Formula & Space group & System & observed & Functional & Result \\
\hline
As1 Ga1 In2 Sb2 & No. 119 & - & - & PBEsol & G$_{H}$ 25.17 GPa; E$_{VRH}$ 64.52 GPa; elastic stiffness coefficient c$_{11}$ 86.86 GPa; elastic stiffness coefficient c$_{12}$ 22.77 GPa; elastic stiffness coefficient c$_{13}$ 37.88 GPa; elastic stiffness coefficient c$_{33}$ 73.03 GPa \\
AuInO2 & P63/mmc & - & - & PBEsol & G$_{H}$ 34.28 GPa; E$_{VRH}$ 94.85 GPa; elastic stiffness coefficient c$_{11}$ 172.6 GPa; elastic stiffness coefficient c$_{12}$ 81.18 GPa; elastic stiffness coefficient c$_{13}$ 114.5 GPa; elastic stiffness coefficient c$_{33}$ 340.6 GPa \\
B3 Ga1 P4 & No. 215 & - & - & PBEsol & G$_{H}$ 112.4 GPa; E$_{VRH}$ 265.7 GPa; max. Γ phonon freq. (computed cell) 710.4 cm-1; formation energy referenced to the F$\bar{4}$3m phases of BP and GaP 208.2 meV/atom; VRH Poisson's ratio 0.182; Vickers hardness H$_{V}$ from an empirical formula 16.98 GPa \\
ordered Sc$_{0.5}$In$_{0.5}$N & No. 160 & biaxially strained by -1.6% in the (0001) plane & - & PBEsol & G$_{H}$ 43.82 GPa; E$_{VRH}$ 120.1 GPa; elastic stiffness coefficient c$_{11}$ 241.9 GPa; elastic stiffness coefficient c$_{12}$ 126.5 GPa; elastic stiffness coefficient c$_{13}$ 99.70 GPa \\
Cd1 Pb2 S1 Te2 & No. 164 & - & - & LDA & G$_{H}$ 24.47 GPa; E$_{VRH}$ 64.31 GPa; elastic stiffness coefficient c$_{11}$ 92.60 GPa; elastic stiffness coefficient c$_{12}$ 40.45 GPa; elastic stiffness coefficient c$_{13}$ 44.48 GPa; elastic stiffness coefficient c$_{33}$ 76.54 GPa \\
corundum-type Ga$_{2}$O$_{3}$ & - & - & Ga2O3 (R-3c): Young's modulus = 283.4 GPa (film, (0001) face, nanoindentation); Ga2O3 (β, C2/m): shear modulus = 88 GPa (single crystal) & PBEsol & G$_{H}$ 94.90 GPa; E$_{VRH}$ 248.7 GPa; elastic stiffness coefficient c$_{11}$ 383.0 GPa; elastic stiffness coefficient c$_{12}$ 175.7 GPa; elastic stiffness coefficient c$_{13}$ 130.1 GPa \\
Ti4Fe3Re & Im-3m & - & - & PET-OMAD-S (machine-learned potential) & G$_{H}$ 86.00 GPa; E$_{VRH}$ 224.7 GPa; max. Γ phonon freq. (computed cell) 321.8 cm-1; formation energy referenced to the Pm$\bar{3}$m phases of TiRe and TiFe 31.42 meV/atom; VRH Poisson's ratio 0.306; polycrystalline longitudinal elastic wave velocity v$_{l}$ 5.963 km s⁻¹ \\
zircon-type LuPO4 & I41/amd & - & shear modulus = 73.3 GPa (Hill average of elastic constants measured by Brillouin scattering), Young's modulus = 192.1 GPa (Hill average of elastic constants measured by Brillouin scattering), C11 = 320 GPa (Brillouin scattering), C12 = 36 GPa (Brillouin scattering), C13 = 115 GPa (Brillouin scattering) & PBEsol & G$_{H}$ 72.15 GPa; E$_{VRH}$ 187.7 GPa; elastic stiffness coefficient c$_{11}$ 293.9 GPa; elastic stiffness coefficient c$_{12}$ 32.81 GPa; elastic stiffness coefficient c$_{13}$ 104.1 GPa \\
rocksalt CsF & No. 225 & - & shear modulus = 9.61 GPa (NaCl structure, polycrystal, 298 K, Voigt-Reuss-Hill average of single-crystal constants, from single-crystal elastic constants), Young's modulus = 25.41 GPa (NaCl structure, polycrystal, 298 K, Voigt-Reuss-Hill average of single-crystal constants, from single-crystal elastic constants), C11 = 50.8 GPa (300 K), C12 = 12.45 GPa (300 K), C44 = 7.03 GPa (NaCl structure, single crystal, 298 K, adiabatic, ultrasonic), Poisson's ratio = 0.323 (NaCl structure, polycrystal, 298 K, Voigt-Reuss-Hill average of single-crystal constants, from single-crystal elastic constants) & PET-OMAD-S (machine-learned potential) & G$_{H}$ 11.07 GPa; E$_{VRH}$ 29.07 GPa; elastic stiffness coefficient c$_{11}$ 47.88 GPa; elastic stiffness coefficient c$_{12}$ 14.83 GPa; elastic stiffness coefficient c$_{44}$ 8.42 GPa; VRH Poisson's ratio 0.313 \\
F6 Na1 Sb1 & No. 225 & at a pressure of 5 GPa & - & PBEsol & G$_{H}$ 14.63 GPa; E$_{VRH}$ 40.34 GPa; elastic stiffness coefficient c$_{11}$ 141.6 GPa; elastic stiffness coefficient c$_{12}$ 12.46 GPa; elastic stiffness coefficient c$_{44}$ 1.53 GPa \\
Ba1 Hg3 Sr2 & No. 164 & - & - & PET-OMAD-S (machine-learned potential) & G$_{H}$ 16.21 GPa; E$_{VRH}$ 41.01 GPa; max. Γ phonon freq. (computed cell) 102.7 cm-1; formation energy referenced to the Pm$\bar{3}$m phases of SrHg and BaHg 8.357 meV/atom; VRH Poisson's ratio 0.265; polycrystalline longitudinal elastic wave velocity v$_{l}$ 2.513 km s⁻¹ \\
ordered Hf$_{0.75}$Zr$_{0.25}$C & No. 221 & - & - & PET-OMAD-S (machine-learned potential) & G$_{H}$ 152.9 GPa; E$_{VRH}$ 373.3 GPa; max. Γ phonon freq. (computed cell) 554.0 cm-1; formation energy referenced to the Fm$\bar{3}$m phases of ZrC and HfC 3.421 meV/atom; VRH Poisson's ratio 0.221; polycrystalline longitudinal elastic wave velocity v$_{l}$ 6.139 km s⁻¹ \\